Simulation summary

DFT-PBE run on Ge1 In4 O8 in C2/m finished: unit-cell parameter a = 13.39 Å, b-axis lattice constant = 3.302 Å, unit cell dimension c = 10.30 Å, mass per unit volume = 5.991 g/cc, mean NN distance = 2.030 Å, conventional unit cell angle β = 126.6 degrees
DFT-PBEsol run on Ag1 Li2 Sn1 in F-43m finished: unit-cell parameter a = 6.490 Å, mass per unit volume = 5.843 g/cc, mean NN distance = 2.810 Å [experiment: a = 6.552 Å (Li2EX series)]
DFT-PBE run on ordered Si₀.₅Ge₀.₅ in Pmma, +1% biaxial strain in the (001) plane finished: unit-cell parameter a = 3.996 Å, b-axis lattice constant = 4.002 Å, unit cell dimension c = 5.558 Å, mass per unit volume = 3.764 g/cc, mean NN distance = 2.415 Å, smallest first-neighbour distance of silicon = 2.396 Å
DFT-PBE run on O4 Ti1 W1 in Cmmm finished: unit-cell parameter a = 6.685 Å, b-axis lattice constant = 6.925 Å, unit cell dimension c = 2.875 Å, mass per unit volume = 7.378 g/cc, mean NN distance = 1.992 Å
DFT-PBEsol run on Sc4 Se1 Te2 in R-3m, -2% biaxial strain in the (0001) plane finished: unit-cell parameter a = 3.747 Å, unit cell dimension c = 39.71 Å, mass per unit volume = 5.302 g/cc, mean NN distance = 2.800 Å, smallest first-neighbour distance of scandium = 2.664 Å, largest Sc–ligand distance in the first coordination shell = 3.226 Å
DFT-PBEsol run on B4 W1 in Immm, -1.5% biaxial strain in the (001) plane finished: unit-cell parameter a = 2.913 Å, b-axis lattice constant = 4.877 Å, unit cell dimension c = 5.792 Å, mass per unit volume = 9.164 g/cc, mean NN distance = 1.874 Å, smallest first-neighbour distance of boron = 1.792 Å [experiment: unstrained B4 W1 (P63/mmc): density = 10.158 g/cm³]
DFT-PBEsol run on beta-Si₃N₄, started as P63/m finished: unit-cell parameter a = 7.628 Å, unit cell dimension c = 2.912 Å, mass per unit volume = 3.176 g/cc, mean NN distance = 1.737 Å, closest interatomic contact involving silicon = 1.734 Å [experiment: a = 7.603, c = 2.909 Å (β), density = 3.2 g/cm³ (ceramic, hot-pressed, >95% Si3N4)]
DFT-PBE run on O6 Sr2 Ti1 Zr1 in P4/mmm, at 15 GPa finished: unit-cell parameter a = 5.578 Å, unit cell dimension c = 3.977 Å, mass per unit volume = 5.507 g/cc, mean NN distance = 2.109 Å, smallest first-neighbour distance of zirconium = 1.988 Å, largest Zr–ligand distance in the first coordination shell = 2.035 Å
DFT-r2SCAN run on Pt2Pd2GeSi3 in Pm, at 10 GPa finished: unit-cell parameter a = 5.529 Å, b-axis lattice constant = 3.514 Å, unit cell dimension c = 5.983 Å, mass per unit volume = 10.86 g/cc, mean NN distance = 2.417 Å, smallest first-neighbour distance of platinum = 2.403 Å
DFT-r2SCAN run on Pt2 Si1 in P-62m, +3.6% uniaxial strain along [0001] finished: unit-cell parameter a = 6.399 Å, unit cell dimension c = 3.745 Å, mass per unit volume = 15.69 g/cc, mean NN distance = 2.393 Å, smallest first-neighbour distance of platinum = 2.348 Å, largest Pt–ligand distance in the first coordination shell = 2.890 Å [experiment: unstrained Pt2 Si1 (Fe2P type, P-62m): a = 6.44, c = 3.573 Å; unstrained Pt2 Si1 (β, Fe2P type, P-62m): density = 16.271 g/cm³ (X-ray density)]
DFT (LDA) run on TaNb3C2N2 in Cm, +2% uniaxial strain along [010] finished: unit-cell parameter a = 10.67 Å, b-axis lattice constant = 3.679 Å, unit cell dimension c = 6.208 Å, mass per unit volume = 8.555 g/cc, mean NN distance = 2.082 Å, smallest first-neighbour distance of carbon = 2.100 Å
r²SCAN+D3(BJ) run on Cl1 O1 Ti1 in Pmmn, +1.5% biaxial strain in the (001) plane finished: unit-cell parameter a = 3.295 Å, b-axis lattice constant = 4.057 Å, unit cell dimension c = 7.328 Å, mass per unit volume = 3.367 g/cc, mean NN distance = 2.161 Å, smallest first-neighbour distance of titanium = 2.030 Å [experiment: Cl1 O1 Ti1 (Pmmn): a = 3.354 Å (295 K, powder X-ray Rietveld refinement, on the paper's own axes); unstrained Cl1 O1 Ti1 (FeOCl type, Pmmn): density = 3.14 g/cm³ (293 K, pycnometry)]
PBE+D3(BJ) run on TiSnS3Te in P3m1, -0.5% biaxial strain in the (0001) plane finished: unit-cell parameter a = 3.588 Å, unit cell dimension c = 12.00 Å, mass per unit volume = 4.845 g/cc, mean NN distance = 2.546 Å, smallest first-neighbour distance of tin = 2.560 Å, largest Sn–ligand distance in the first coordination shell = 2.565 Å
PBE+U run on F12 Fe1 Sb2 in I-42d finished: unit-cell parameter a = 7.883 Å, unit cell dimension c = 16.16 Å
DFT-PBE run on MgZnF4 in I41/amd finished: unit-cell parameter a = 5.036 Å, unit cell dimension c = 10.07 Å, mass per unit volume = 4.308 g/cc, mean NN distance = 2.173 Å, smallest first-neighbour distance of fluorine = 2.170 Å, largest F–ligand distance in the first coordination shell = 2.555 Å
DFT-PBEsol run on Cd1 Pb1 S1 Se1 in R3m finished: unit-cell parameter a = 4.076 Å, unit cell dimension c = 19.92 Å, mass per unit volume = 7.486 g/cc, mean NN distance = 2.815 Å, smallest first-neighbour distance of sulfur = 2.733 Å, largest S–ligand distance in the first coordination shell = 2.959 Å
DFT-PBE run on Ge1 Si9 Ta1 W4 in I4mm, -0.5% biaxial strain in the (001) plane finished: unit-cell parameter a = 3.233 Å, unit cell dimension c = 40.01 Å, mass per unit volume = 9.859 g/cc, mean NN distance = 2.629 Å, smallest first-neighbour distance of tantalum = 2.664 Å, largest Ta–ligand distance in the first coordination shell = 2.706 Å
DFT-PBE run on Al2 Nb1 O8 Ta1 in Cm, +1% biaxial strain in the (010) plane finished: unit-cell parameter a = 12.38 Å, b-axis lattice constant = 3.776 Å, unit cell dimension c = 6.589 Å, mass per unit volume = 5.159 g/cc, mean NN distance = 1.882 Å, smallest first-neighbour distance of oxygen = 1.805 Å
DFT-PBEsol run on Ge1 Sc2 Se1 Te3 in Imm2, -1.5% biaxial strain in the (100) plane finished: unit-cell parameter a = 5.725 Å, b-axis lattice constant = 5.646 Å, unit cell dimension c = 11.30 Å, mass per unit volume = 5.678 g/cc, mean NN distance = 2.767 Å, smallest first-neighbour distance of scandium = 2.665 Å
rev-vdW-DF2 run on Al1 B2 N3 in P6₃/mmc finished: unit-cell parameter a = 2.768 Å, unit cell dimension c = 20.41 Å, mass per unit volume = 2.222 g/cc, mean NN distance = 1.598 Å
DFT-r2SCAN run on SnWO5 in Cc finished: unit-cell parameter a = 13.04 Å, b-axis lattice constant = 4.850 Å, unit cell dimension c = 5.526 Å, mass per unit volume = 7.538 g/cc, conventional unit cell angle β = 105.3 degrees, smallest first-neighbour distance of tin = 1.940 Å
DFT-PBEsol run on Ge1 N4 O2 Si1 Ti2 in P1, +0.5% biaxial strain in the (001) plane finished: unit-cell parameter a = 5.190 Å, b-axis lattice constant = 5.696 Å, unit cell dimension c = 5.671 Å, mass per unit volume = 3.175 g/cc, mean NN distance = 1.757 Å, smallest first-neighbour distance of silicon = 1.650 Å
DFT-PBE run on Pb2MnHgO4 in P4/mmm, at 2.5 GPa finished: unit-cell parameter a = 3.729 Å, unit cell dimension c = 9.614 Å, mass per unit volume = 9.117 g/cc, mean NN distance = 2.200 Å, smallest first-neighbour distance of mercury = 2.880 Å, largest Hg–ligand distance in the first coordination shell = 2.880 Å
DFT-PBE run on Al1 As1 Fe1 N1 in P3m1 (remark: not the ground state) finished: unit-cell parameter a = 3.417 Å, unit cell dimension c = 6.252 Å, mass per unit volume = 4.511 g/cc, mean NN distance = 2.048 Å
rev-vdW-DF2 run on Mo1 Se2 Te2 W1 in P3m1 finished: unit-cell parameter a = 3.418 Å, unit cell dimension c = 13.60 Å, mass per unit volume = 8.364 g/cc, mean NN distance = 2.613 Å
DFT-PBEsol run on Mg2 S3 Se1 Zn2 in P3m1, +0.8% biaxial strain in the (0001) plane finished: unit-cell parameter a = 3.975 Å, unit cell dimension c = 12.78 Å, mass per unit volume = 3.365 g/cc, mean NN distance = 2.395 Å, smallest first-neighbour distance of sulfur = 2.323 Å, largest S–ligand distance in the first coordination shell = 2.458 Å
DFT-PBEsol run on Ge2 Sb1 Sc1 Te2 in P4mm, +0.5% biaxial strain in the (001) plane finished: unit-cell parameter a = 3.934 Å, unit cell dimension c = 9.026 Å, mass per unit volume = 6.743 g/cc, mean NN distance = 2.903 Å, smallest first-neighbour distance of germanium = 2.781 Å, largest Ge–ligand distance in the first coordination shell = 2.942 Å
PBE+U run on Ba2CrSn2O8 in P4bm finished: unit-cell parameter a = 9.059 Å, unit cell dimension c = 5.850 Å
DFT-PBEsol run on SrSc2PbO6 in P4/mmm, at 3 GPa finished: unit-cell parameter a = 4.055 Å, unit cell dimension c = 8.134 Å, mass per unit volume = 5.968 g/cc, mean NN distance = 2.192 Å, smallest first-neighbour distance of lead = 2.867 Å, largest Pb–ligand distance in the first coordination shell = 2.936 Å
DFT-PBEsol run on C3 Mo2 N4 Ti5 in Cm, -3% biaxial strain in the (001) plane finished: unit-cell parameter a = 12.71 Å, b-axis lattice constant = 2.913 Å, unit cell dimension c = 7.529 Å, mass per unit volume = 6.685 g/cc, mean NN distance = 2.060 Å, smallest first-neighbour distance of titanium = 2.043 Å
DFT-PBEsol run on ordered In₀.₅Ga₀.₅N in P-4m2 finished: unit-cell parameter a = 3.337 Å, unit cell dimension c = 4.784 Å, mass per unit volume = 6.628 g/cc, mean NN distance = 2.014 Å, smallest first-neighbour distance of gallium = 1.972 Å, largest Ga–ligand distance in the first coordination shell = 1.972 Å
DFT-PBEsol run on C1 N1 Ti4 in I-4m2, +1% biaxial strain in the (001) plane finished: unit-cell parameter a = 4.199 Å, unit cell dimension c = 8.752 Å, mass per unit volume = 4.681 g/cc, mean NN distance = 2.048 Å, smallest first-neighbour distance of titanium = 2.036 Å, largest Ti–ligand distance in the first coordination shell = 2.105 Å